First-principles data

ScHfGe4 [Pm] by BEEF-vdW → volume 18.4 Å³/atom
ZrO2 (zirconium(IV) oxide) [P42/nmc] by HSE12 → calculated smallest direct gap 6.307 eV; vs expt.: ZrO2 (tetragonal, P42/nmc): smallest direct gap 5.87 eV (film, nanostructure, 5 nm layers in Al2O3 nanolaminate, Al2O3 absorption subtracted, optical transmission and reflection)
ZnZr [P-3m1] by AM05 → density of states within about 0.2 eV of the Fermi level 0.819 states/eV per atom, mean Fermi velocity 3.302 10⁵ m/s
BaPtO3 (barium platinate) [Cmcm] by PET-OMAD-S (machine-learned potential) → volume 13.5 Å³/atom
LaPtSn [P-6m2], -3.6% biaxial strain parallel to (11-20) by PET-MAD-S 1.6 (machine-learned potential) → energy relative to the unstrained cell 15.15 meV/atom, mean in-plane stress, positive in tension -3.243 GPa
CsKBe2Br6 [Cm], +0.75% biaxial strain parallel to (100) by r2SCAN → calculated band gap 5.06 eV
Al3AsSb2 [Pmm2] by mBJ → hole mass (harmonic mean over directions) 0.346 m_e
BaTa2O6 (barium metatantalate) [P-31m] by SevenNet-l3i5 (machine-learned potential) → lowest optical phonon at the zone centre (negative if imaginary) 47.00 cm⁻¹
AgNi2AlO4 [I-42m], -1.2% biaxial strain parallel to (110) by r2SCAN → volume 11.8 Å³/atom
MgCd5S6 [Cm], (010) biaxial strain, ε∥ = -3.6%, ε⊥ = 0 by HSE06 → calculated band gap 2.58 eV
MgPb3Sn2Te6 [C2/m], at p = 2 GPa by HSE06 → lattice constant a 19.39 Å, lattice constant b 4.441 Å, lattice constant c 8.911 Å, density 7.349 g/cm³, mean distance to the nearest neighbour 3.076 Å, shortest distance from Mg to its first shell of neighbours 2.969 Å
Sc6InGaN8 [R3m] by HSE06 → calculated smallest direct gap 2.272 eV
SrCaMgAsSb [Cmc21] by r2SCAN → elastic Debye temperature 276.7 K
Sn3Ge3Si2 [Pmm2] by PBEsol → energy of formation 0.10 eV/atom
BaIr2As2 [I4/mmm] by HSE06 (remark: doubtful: it includes the strain energy of another functional's geometry) → energy of formation -0.79 eV/atom
HfTa3CN3 [Pm-3m] by PBEsol (remark: without LO-TO splitting) → top optical phonon 594 cm-1
CsRbCd2As2 [P-3m1] by PET-OMat-S+D3(BJ) (machine-learned potential) → volume 33.3 Å³/atom
Zr2MoAg [P4/mmm] by SCAN → energy of formation -0.15 eV/atom
CrFe2ScN [P4/mmm] by PBEsol (remark: doubtful: the cell isn't fully relaxed) → net moment 0.29 μB/atom
MgZnSeTe [Cc] by r2SCAN → mean electron mass 0.17 m_e
Mg2CdO3 [P-3m1] by r2SCAN → volume 10.5 Å³/atom
In2Ga2AsBi3 [Pmm2] by PET-OMat-S (machine-learned potential) (remark: without LO-TO splitting) → top optical phonon 187 cm-1
BaAg2SiS4 [I222] by HSE06 → calculated smallest direct gap 2.264 eV; vs expt.: BaAg2SiS4 (I-42m): smallest direct gap 2.7 eV (powder, diffuse reflectance)
MoP (molybdenum monophosphide) [P-6m2], -2% biaxial strain parallel to (11-20) by HISS → calculated band gap 0.00 eV; vs expt.: unstrained MoP (P-6m2): band gap 0 eV (a metal, no gap)
Si5C3Ge2 [I-4m2] by HSE06 → lowest optical phonon at the zone centre (negative if imaginary) 81.59 cm⁻¹
Al3PAs2 [P3m1] by rSCAN (remark: doubtful: it includes the strain energy of another functional's geometry) → energy of formation -0.68 eV/atom
Rh2CuGa [Fm-3m] by r2SCAN → energy of formation -0.41 eV/atom
CaGe2Si2 [P63/mmc] by PET-OMAD-S (machine-learned potential) → energy of formation -0.18 eV/atom
ScGe2 (scandium digermanide) [Cmcm], +1.2% uniaxial strain parallel to [001] by LDA (remark: without LO-TO splitting) → top optical phonon 281 cm-1
Sc2AsS [R-3m] by r2SCAN → volume 19.1 Å³/atom
Mo2NiRh [Pmm2], lattice parameters set to Mo2IrRh values by r2SCAN → phonon-limited resistivity at 300 K 23.1 μΩ cm
SrSn2Br5Cl [Cm] by HSE06 → calculated smallest direct gap 3.456 eV